Calculated properties

[SevenNet-l3i5 (machine-learned potential)] Mg4O3S (space group Pm-3m): formation energy = -2.1 eV per atom
[DFT (PBE)] AgAsEu (space group P63/mmc), neutral As-site vacancy, 24-atom cell: average outward breathing displacement of the defect's nearest neighbours = -0.281 angstrom, maximum change in position of a host atom = 0.281 angstrom
[PBE+D3(BJ)+SOC] Al3As5B2GaP (space group Cm) (remark: doubtful: it includes the strain energy of another functional's geometry): formation energy referenced to the Cm phases of GaAl3B2P6 and GaAl3B2As6 = 18.92 meV per atom
[HSE06@PBE] AsNa3Se3 (space group P213), Si dopant on an As site, 1 in 4: calculated electronic gap between occupied and empty levels = 1.426 eV, total magnetic moment per cell = 1 μ_B, largest local spin magnetic moment μ_spin = 0.190 μ_B
[BLYP] Cs2PdCl4 (space group P4/mmm), neutral Cl vacancy, 28-atom cell, from the pure elements (remark: doubtful: it includes the strain energy of another functional's geometry): ΔE_f = 2.2 eV
[DFT (PBEsol)] SnGeO4 (space group P-421m), neutral Sn vacancy, 24-atom cell: average outward breathing displacement of the defect's nearest neighbours = 0.064 angstrom, maximum change in position of a host atom = 0.094 angstrom
[DFT (PBEsol)] Sb4Ta5 (space group I4/m): mean atomic volume = 20 A^3/atom; vs lab value: volume 20.62 Å³/atom (293 K, diffraction)
[PET-OMat-S (machine-learned potential)] AlNb (space group P-6m2): mean atomic volume = 17 A^3/atom
[DFT (PBE)] F4KY (space group R-3m): average electron effective mass = 0.56 mₑ
[r²SCAN+rVV10] VSn2S6 (space group C2/m): density of states N(E) averaged over approximately E_F ± 0.2 eV = 0.190 states/eV per atom, spin polarization near E_F = 79.80 %, largest local spin magnetic moment μ_spin = 1.157 μ_B
[PET-OMAD-S+D3(BJ) (machine-learned potential)] AsLi2PZn2 (space group P-4m2): formation energy referenced to the F-43m phases of LiZnP and LiZnAs = 4.328 meV per atom
[DFT (PBEsol)] Al4BSb5 (space group Imm2): lowest zone-center optical phonon frequency (negative if imaginary) = 49.36 cm-1